{"compound": "Rb2KHgF5", "space_group": "Immm", "method": "r2SCAN meta-GGA", "mean Bader charge (Rb) [e]": 0.89, "mean Bader charge (K) [e]": 0.92, "mean Bader charge (Hg) [e]": 1.27, "mean Bader charge (F) [e]": -0.80}
{"compound": "BaNbF₆ (barium niobium fluoride)", "space_group": "P-1, triclinic", "method": "r2SCAN meta-GGA", "energy above hull [meV/atom]": 33, "cohesive energy [eV/atom]": 5.39, "density [g/cm³]": 4.86}
{"compound": "Mg₃Rh₄Sb (magnesium rhodium antimonide)", "space_group": "R-3m, rhombohedral", "system": "121Sb nuclear gamma resonance (NGR) spectrum", "method": "r2SCAN meta-GGA", "isomer shift against InSb (Sb) [mm/s]": 3.55, "quadrupole coupling (Sb) [mm/s]": 1.55, "field gradient Vzz (Sb) [×10²¹ V/m²]": -3.54, "field gradient's asymmetry (Sb)": 0.00}
{"compound": "RbTl₂VCl₅ (rubidium thallium vanadium chloride)", "space_group": "Immm, orthorhombic", "method": "r2SCAN+U+rVV10", "mean field temperature [K]": 90, "Curie Weiss temperature [K]": -91, "magnon bandwidth [meV]": 16, "fastest magnon speed [km/s]": 11}
{"compound": "C₄H₁₂N₂O₆V₂", "space_group": "P2₁/c, monoclinic", "method": "r2SCAN+U+rVV10 shifted to the HSE06 gap", "refractive index at long wavelengths": 1.80, "electronic permittivity": 3.24, "refractive index at 589 nm": 1.84, "birefringence at long wavelengths": 0.109, "birefringence at 589 nm": 0.118, "Abbe number": 32}
{"compound": "Mn-Rh-Au compound Mn₂RhAu", "space_group": "Pmmm, orthorhombic", "method": "r2SCAN meta-GGA", "plasma frequency [eV]": 2.77, "rms Fermi velocity [×10⁵ m/s]": 5.99, "resistivity times mean free path [×10⁻¹⁶ Ω m²]": 40.8, "lowest plasma frequency [eV]": 2.76, "highest plasma frequency [eV]": 2.79, "resistivity times mean free path along best axis [×10⁻¹⁶ Ω m²]": 40.1}
{"compound": "HfZr₂Ni₄Bi₂Sb₂", "space_group": "I-42m, tetragonal", "method": "r2SCAN meta-GGA", "field gradient Vzz (Bi) [×10²¹ V/m²]": 21.3, "field gradient's asymmetry (Bi)": 0.39, "quadrupole coupling size (Bi) [MHz]": 217, "highest NQR line (Bi) [MHz]": 35.7, "field gradient Vzz (Sb) [×10²¹ V/m²]": -8.49, "field gradient's asymmetry (Sb)": 0.81}
{"compound": "BiNbO₄ (bismuth niobate)", "space_group": "C2/c, monoclinic", "method": "HSE06 hybrid DFT", "calculated least direct gap [eV]": 3.81, "calculated band gap with spin-orbit coupling [eV]": 3.42, "calculated least direct gap with spin-orbit coupling [eV]": 3.49, "experiment": "BiNbO4 (phase not stated): band gap 3.5 eV; BiNbO4 (P-1): optical gap 3.36 eV (at an unstated temperature, by diffuse reflectance, on a polycrystal)"}
{"compound": "La-Mg-Au-Zn compound LaMgAuZn", "space_group": "F-43m, cubic", "system": "197Au nuclear gamma resonance (NGR) spectrum", "method": "r2SCAN meta-GGA", "quadrupole splitting (Au) [mm/s]": 0.00}
{"compound": "SmMn2Si2", "space_group": "I4/mmm", "method": "r2SCAN meta-GGA", "electrons per atom (filled shells, Sm 5d)": 2.3, "band centre from the Fermi level (filled shells, Sm 5d) [eV]": -2.98, "electrons per atom (filled shells, Mn 3d)": 5.7, "band centre from the Fermi level (filled shells, Mn 3d) [eV]": -3.13, "electrons per atom (filled shells, Si 3p)": 3.2, "band centre from the Fermi level (filled shells, Si 3p) [eV]": -3.43}
{"compound": "Cs₂KAt₃", "space_group": "P-3m1, trigonal", "method": "r2SCAN+rVV10", "mean Bader basin volume (Cs) [Å³]": 42.8, "mean Bader basin volume (K) [Å³]": 24.3, "mean Bader basin volume (At) [Å³]": 70.3}
{"compound": "RbHoSnI6", "space_group": "P312", "method": "r2SCAN+rVV10 shifted to the HSE06 gap", "remark": "4f levels left out", "onset of direct absorption at 1 per μm [eV]": 3.55, "calculated onset above band gap [eV]": 0.00, "onset of direct absorption at 10 per μm [eV]": 3.62, "direct absorption at 589 nm [per μm]": 0.00, "efficiency of an ideal solar cell 0.5 μm thick by direct absorption [%]": 1.1}
{"compound": "La-Au-Bi compound LaAuBi", "space_group": "P6₃/mmc, hexagonal", "method": "r2SCAN+rVV10", "elastic constant (C11) [GPa]": 119, "elastic constant (C12) [GPa]": 69.6, "elastic constant (C13) [GPa]": 40.9, "elastic constant (C33) [GPa]": 81.5, "elastic constant (C44) [GPa]": 42.5}
{"compound": "CaLaAsS", "space_group": "R3m", "method": "r2SCAN+rVV10", "formation energy [eV/atom]": -2.07}
{"compound": "K₂Ru(OH)₆", "space_group": "P-1, triclinic", "method": "r2SCAN meta-GGA", "formation energy [eV/atom]": -1.28}
{"compound": "BaIrAl2", "space_group": "R3m", "method": "r2SCAN meta-GGA", "interband ε2 (0.5 eV)": 23, "interband ε2 (0.75 eV)": 40, "interband ε2 (1 eV)": 28, "interband ε2 (1.25 eV)": 25, "interband ε2 (1.5 eV)": 19, "interband ε2 (2 eV)": 9.0}